First-principles data

Calculations on a zinc-blende Si$_{0.5}$Ge$_{0.5}$(110) slab (film thickness: 3.9 Å, termination: H) with PBEsol yield a calculated band gap of 2.1 eV. Measurements on Si0.5Ge0.5 (alloy, amorphous) find an optical gap of 1.45 eV (film, hydrogenated a-Si,Ge:H, about 50 at.% Ge, glow discharge, Tauc plot).
Calculations on the (110) surface of zinc-blende ZnS [F-43m] (11.4 Å film) with PBE+D3(BJ) yield a calculated band gap of 2.4 eV. In the lab, bulk ZnS (zinc blende, F-43m) shows a band gap of 3.68 eV (direct, bulk).
Calculations on Ta$_{3}$Nb$_{2}$Si$_{4}$C [Imm2] with optB88-vdW yield a calculated band gap of 0.0 eV.
Calculations on the (001) surface of SiSn [Pmma] (18.1 Å film, hydrogen-capped) with PBE (remark: doubtful: so small a gap may close between the k-points) yield a calculated band gap of 0.1 eV.
Calculations on a two-dimensional crystal of Al$_{5}$InTe$_{3}$Se$_{3}$ with PBE+D3(BJ) yield a calculated band gap of 1.7 eV.
With HSEsol, we obtain for ordered Hf$_{0.5}$Zr$_{0.25}$Ti$_{0.25}$O$_{2}$ [I-4] a calculated band gap of 5.0 eV.
With PBE, we obtain for a thin film exposing the (11-20) face of Ga$_{2}$AlP$_{2}$Sb (thickness: approx. 8 Å, indexing: ordered cell, substitution: Bi for outermost Sb) a calculated band gap of 0.9 eV.
With PBEsol, we obtain for an ordered Cd$_{0.5}$Hg$_{0.5}$S$_{0.75}$Se$_{0.25}$(11-20) slab [P3m1] (8.5 Å thin film) a calculated band gap of 1.2 eV.
Calculations on ordered K$_{0.5}$Rb$_{0.5}$Au [Fm-3m] with HSE06 yield a calculated band gap of 0.2 eV.
With HSE06, we obtain for VF$_{3}$ [R-3c] a calculated band gap of 2.6 eV.
With HSE06@PBE, we obtain for a sheet of γ-GaSe [R3m] (2 layers) a calculated band gap of 2.3 eV. When GaSe (R3m) is measured, the band gap is 3.5 eV (film, doped, 1 layer, 77 K, Scanning tunnelling spectroscopy).
Calculations on a thin film exposing the (110) face of MgO (approximately 7 Å thick) with HSE06@PBE yield a calculated band gap of 3.5 eV.
Calculations on the (110) surface of rock-salt HfC [Fm-3m] (6.6 Å film) with WC yield a calculated band gap of 0.0 eV.
With HSE06@PBE, we obtain for zinc-blende GaN a calculated band gap of 2.7 eV. Experimentally, GaN (F-43m) has a band gap of 3.3 eV (zincblende, extrapolated to 0 K).
Calculations on the (100) surface of α-cristobalite SiO2 [P43212] (7.6 Å film) with HSE06@PBE yield a calculated band gap of 7.6 eV. Measurements on bulk SiO2 (amorphous, fused silica) find a band gap of 9.0 eV (298 K).
Calculations on a RuIrGeSi(110) slab [P4mm] (6.2 Å thin film) with PBEsol yield a calculated band gap of 0.0 eV.